Computed values

| Compound | Symmetry | System | experiment | Method | Remark | Result |
|---|---|---|---|---|---|---|
| Mo1 Se1 Te1 | R3m | -2.4% isotropic strain within the (0001) plane | - | PET-OMat-S+D3(BJ) (machine-learned potential) | - | lowest optical phonon at the zone centre (negative if imaginary) 136.0 cm⁻¹ |
| cubic HfO2 | - | - | HfO2 (P21/c): shear modulus = 109.2 GPa (powder, sonic resonance at room temperature); HfO2 (monoclinic, P21/c): Young's modulus = 240 GPa (298 K); HfO2 (phase not stated): Poisson's ratio = 0.25 (bulk value) | MACE-MPA-0 (machine-learned potential) | - | shear modulus (Hill average) 111.1 GPa; Young's modulus (Hill average) 289.9 GPa; energy relative to the P42/nmc structure 26.18 meV/atom; Poisson's ratio (Hill average) 0.305; longitudinal speed of sound in a polycrystal 6.081 km/s; transverse speed of sound in a polycrystal 3.220 km/s |
| As2 Ga2 P3 Sb3 | R3m | - | - | GGA-PBEsol | - | volume 27 Å³ per atom |
| GaAlO3 | R3c | -0.75% biaxial strain in the (0001) plane | - | GGA-PBEsol | - | volume 9 Å³ per atom |
| 1T-NiTe2 | P-3m1 | - | - | WC | - | density of states within about 0.2 eV of the Fermi level 0.558 states/eV per atom |
| CuSbS2 | Amm2 | - | CuSbS2 (Pnma): volume = 20.70 Å³/atom (diffraction) | PBE+D3 | - | volume 19 Å³ per atom |
| Al1 Cr4 Cu1 S8 | F-43m | - | a = 9.941 Å (300 K, synchrotron powder XRD) | GGA-PBE | - | lattice constant a 9.964 Å; density 3.726 g/cm³; mean distance to the nearest neighbour 2.321 Å; shortest distance from S to its first shell of neighbours 2.296 Å; longest distance from S to its first shell of neighbours 2.453 Å |
| Eu2 Ni1 Si12 | P4/nbm | - | - | PBE+U | - | formation energy 0.0 eV per atom |
| Cs2SeBrF6 | Fm-3m | - | - | r2SCAN meta-GGA | - | formation energy -2.1 eV per atom |
| ordered Cs0.5Na0.5F | R-3m | - | - | revPBE | - | volume 21 Å³ per atom |
| S2 W1 | - | free-standing 2D crystal, -2% in-plane biaxial strain | - | PET-MAD-S 1.6 (machine-learned potential) | without LO-TO splitting | highest zone-center phonon 412 cm⁻¹ |
| Ge3Hf3N8 | R3 | - | - | PET-OMat-S (machine-learned potential) | - | shear modulus (Hill average) 27.92 GPa; Young's modulus (Hill average) 78.78 GPa; elastic constant C11 176.0 GPa; elastic constant C12 103.1 GPa; elastic constant C13 143.9 GPa; elastic constant C33 257.4 GPa |
| CsGaS2-mC16 | C2/c | +0.5% uniaxial strain along [010] | unstrained CsGaS2 (C2/c): volume = 30.83 Å³/atom (diffraction) | PET-OMat-S (machine-learned potential) | - | volume 33 Å³ per atom |
| As1 Br1 Mo1 | P-6m2 | - | - | PBE+D3(BJ) | - | formation energy 0.0 eV per atom |
| Al1 Ga2 In1 Sb4 | R3m | +1% isotropic strain within the (11-20) plane | - | GGA-PBE | - | energy relative to the unstrained cell 1.601 meV/atom; mean in-plane stress, positive in tension 0.851 GPa |
| Ag1 Cd2 In1 | F-43m | - | - | r2SCAN meta-GGA | - | lowest optical phonon at the zone centre (negative if imaginary) 58.40 cm⁻¹ |
| Al1 As1 B2 Sb2 | P3m1 | - | - | GGA-PBEsol | - | lowest optical phonon at the zone centre (negative if imaginary) 67.97 cm⁻¹ |
| O1 Zn1 | P63mc | - | - | GGA-PBEsol | without LO-TO splitting | highest zone-center phonon 541 cm⁻¹ |
| Ce1 O2 | I41/amd | - | Ce1 O2 (Fm-3m): volume = 13.18 Å³/atom (298 K, diffraction) | GGA-PBE | - | volume 18 Å³ per atom |
| Cu3 In2 O6 Sc1 | C2/m | -0.8% isotropic strain within the (001) plane | - | PET-OMat-S (machine-learned potential) | - | energy relative to the unstrained cell 1.004 meV/atom; mean in-plane stress, positive in tension -1.462 GPa |
| RhCo11 | Pmm2 | +1.5% biaxial strain in the (100) plane | - | GGA-PBEsol | - | magnetic moment 1.5 μB per atom |
| As1 Cl6 Cu1 K2 | Fm-3m | - | - | rev-vdW-DF2 | - | lowest optical phonon at the zone centre (negative if imaginary) -48.98 cm⁻¹ |
| Cl8 Cu1 Sb1 Sn2 | P4mm | - | - | DFT-LDA | - | hole mass (harmonic mean over directions) 0.983 m_e |
| Mg1 S2 | P63/mmc | - | - | HSE06 hybrid DFT | - | calculated smallest direct gap 2.154 eV |
| N3 Nb1 Ti1 Zr1 | Imm2 | +0.8% isotropic strain within the (001) plane | - | GGA-PBE | - | density of states within about 0.2 eV of the Fermi level 0.415 states/eV per atom; energy relative to the unstrained cell 2.017 meV/atom; mean in-plane stress, positive in tension 3.826 GPa |
| ordered Mg0.75Zn0.25O | Pmmm | [001], [100] shear strain component = +3.38% | - | PBE+D3(BJ) | - | electron effective mass 0.29 electron masses |
| PbS | P63mc | - | PbS (Fm-3m): volume = 26.15 Å³/atom (diffraction) | rev-vdW-DF2 | - | volume 27 Å³ per atom |
| Ge1 Ir1 Pd1 | P4/nmm | - | - | MACE-MPA-0 (machine-learned potential) | - | volume 16 Å³ per atom |
| I1 Lu1 O1 | P4/nmm | -2% isotropic strain within the (001) plane | - | PBE+D3(BJ) | without LO-TO splitting | highest zone-center phonon 564 cm⁻¹ |
| SnWO5 | Pmma | - | - | GGA-PBE | doubtful: it includes the strain energy of another functional's geometry | formation energy -1.7 eV per atom |
| Co1 Fe2 Ni1 | Cm | 5 GPa | - | DFT-LDA | - | calculated band gap 0.0 eV |
| Co3 Cu3 Nb1 V1 | P-4m2 | - | - | GGA-PBE | - | magnetic moment 0.2 μB per atom |